MnFePtPd9 [P3m1] / DFT-PBE / density of states within about 0.4 eV of the Fermi energy: 1.011 states/eV per atom / spin polarization ratio near the Fermi energy: -17.24 % / highest spin magnetic moment among all atomic sites: 3.923 Bohr magnetons
TiSiO4 [P2], -3.6% uniaxial strain along [010] / DFT-HSE06 / theoretical bandgap energy: 5.38 eV
Ta2VSi6 [C222] / MACE-MPA-0 (machine-learned potential) / volume: 14.0 Å^3/atom
orthorhombic Ta₂O₅ [Cmmm], biaxial ε∥ = -0.5%, (001) plane / mBJ (remark: doubtful) / electron effective mass m*: 0.54 m₀
tetragonal Ti₃SnS₈ [P4̄m2] / DFT-PBE / volume: 19.5 Å^3/atom
Ga4TeSeS2, sheet / DFT-r2SCAN (remark: doubtful) / VBM depth below vacuum: 5.56 eV
W2ReO9 [Cmmm] / PET-OMAD-S (machine-learned potential) / K0: 182 GPa
trigonal Ga₂NAs [P3m1], [112̄0] axis strained uniaxially by +2% / RPBE / theoretical bandgap energy: 0.00 eV
HgZn2SeTe2 [P3m1], at 6 GPa / DFT-PBEsol / volume: 25.6 Å^3/atom
orthorhombic RuIrNiSi₆ [Imm2] / MACE-MPA-0 (machine-learned potential) / lowest ω_opt(Γ) (< 0 if imaginary): 61.51 cm^-1
trigonal As₃Ga₃N₄Sb₂ [P3m1] / DFT (LDA) / density of states within about 0.4 eV of the Fermi energy: 0.333 states/eV per atom
SnSi3Ge4 [R3m], -0.75% biaxial strain in the (0001) plane / DFT (LDA) / density of states within about 0.2 eV of the Fermi energy: 0.064 states/eV per atom / strain energy per atom: 1.329 meV per atom / mean in-plane stress (negative in compression): -1.204 GPa
MoN [P63/mmc] / MACE-MPA-0 (machine-learned potential) (remark: without LO-TO splitting) / highest Γ-point phonon frequency: 622 cm^-1
trigonal HfMo₂ReS₈ [P3m1], -4.5% strain along the [0001] axis, no transverse cell relaxation / PBE+D3(BJ) / density of states within about 0.4 eV of the Fermi energy: 0.275 states/eV per atom / spin polarization ratio near the Fermi energy: 13.48 % / highest spin magnetic moment among all atomic sites: 0.394 Bohr magnetons / strain energy per atom: 10.83 meV per atom / uniaxial stress σ (positive in tension): -4.441 GPa
trigonal ordered In₀.₅Ga₀.₅P [P3m1], biaxial ε∥ = +1.5%, (0001) plane / vdW-DF (remark: doubtful: the gap is so narrow that the bands may be inverted) / hole effective mass (harmonic mean over directions): 0.071 m₀
orthorhombic FeCoB [Fmmm] / DFT-PBE / cell parameter a: 4.191 Å / unit-cell edge length b: 7.057 Å / c lattice constant: 7.184 Å / mass density: 7.852 g/cm3 / avg. NN distance rNN: 2.132 Å
rock-salt LiBr [Fm-3m] / DFT-PBEsol / theoretical minimum direct energy gap: 4.998 eV; vs observed: band gap = 7.6 eV (NaCl structure)
orthorhombic PtCo₂Ge₆ [Immm] / DFT-r2SCAN / theoretical bandgap energy: 0.00 eV
orthorhombic Li₂GeO₃ [Cmc2₁], (010) plane strained biaxially by +1%, remaining dimensions unchanged / PBE+D3(BJ) (remark: doubtful) / hole effective mass (harmonic mean over directions): 3.094 m₀
rhombohedral Ge₅Si₉ [R3m], biaxial ε∥ = +1.5%, (101̄0) plane / DFT-PBE / strain energy per atom: 5.258 meV per atom / mean in-plane stress (negative in compression): 2.551 GPa
tetragonal Li₂Y₂Mn₃O₁₀ [I4/mmm] / PBE+U / net spin moment: 0.53 μB per atom
orthorhombic TaRuCuCo [Pmmm], under an applied pressure of 7.5 GPa / WC / density of states within about 0.2 eV of the Fermi energy: 0.790 states/eV per atom / average Fermi velocity: 2.521 10⁵ m/s / spin polarization ratio near the Fermi energy: -54.12 % / highest spin magnetic moment among all atomic sites: 0.537 Bohr magnetons
rhombohedral KCrSe₂ [R3̄m], biaxial ε∥ = +1%, (0001) plane / PW91 / net spin moment: 0.75 μB per atom; vs observed: unstrained KCrSe2 (R-3m): saturation moment per atom = 0.6825 μB (in a saturating field, 2 K, vibrating-sample magnetometry)
14H-SiC, biaxial ε∥ = +2%, (0001) plane / PBE0@PBE / theoretical minimum direct energy gap: 4.580 eV; vs observed: unstrained SiC (cubic, F-43m): smallest direct gap = 6.0 eV (300 K)